Simulation summary

formula, space group, case, functional, remark, result, lab value
InGe₄SbTe₆, "P3̄m1, No. 164", -, r2SCAN+rVV10, -, heat of formation -0.07 eV per atom, -
CaLuHfO₃N, "Pnma, No. 62", -, PBE0, -, magnetic moment 0.00 μ_B/atom, -
BaTb₂S₄, "Pnma, No. 62", -, r²SCAN, 4f moments left out, magnetic moment 0.00 μ_B/atom, -
ordered Ga₀.₂₅Al₀.₇₅N, "Pmn2₁, No. 31", anion: N, r²SCAN, -, reaction energy for hydrolysis to NH₃ -1.33 eV per H₂O, -
Hg5Ga2Se8, P-4, -, HSE06, -, volume 27.9 A^3/atom, -
kyanite (Al₂SiO₅), -, argon interstitial, "r2SCAN, against HSE06's band edges", -, donor level below the CBM 6.21 eV; acceptor level position above Ev 7.37 eV; ionisation energy of the defect's deepest level with respect to the closer band edge 1.48 eV, -
V₂Mo₂O₁₁, "R3̄m, No. 166", -, r2SCAN+rVV10, -, heat of formation -2.17 eV per atom, -
Ba₂Be₂ThO₆, "C2/m, No. 12", -, r²SCAN, -, shear modulus 36 GPa; Young's modulus of elasticity 96 GPa, -
Ga₅O₆N, "P6₃mc, No. 186", -, r2SCAN+rVV10, -, heat of formation -1.79 eV per atom, -
CdMnTe2, P-4m2, -, HSE06, -, "calculated smallest direct band-gap energy Eg,dir 2.47 eV; calculated band gap including spin-orbit coupling 2.28 eV", "CdMnTe2 (alloy, F-43m): band gap 2.2 eV (293 K, optical absorption edge), band gap 2.1 eV (293 K, optical absorption edge)"
Bi₁₆HgZr₁₅O₅₆, "P1, No. 1", -, r²SCAN, -, density 7.33 g cm⁻³; formation energy ΔEcp relative to the most competing phases 47 meV per atom; cohesion energy 5.66 eV per atom, -
La₅Sc₃Ti₃O₁₈, "P1̄, No. 2", -, r²SCAN, -, magnetic moment 0.00 μ_B/atom, -